fcc Sr / vdW-DF3-opt2 / volume: 51.8 Å³ per atom; vs experiment: volume = 56.32 Å³/atom (diffraction)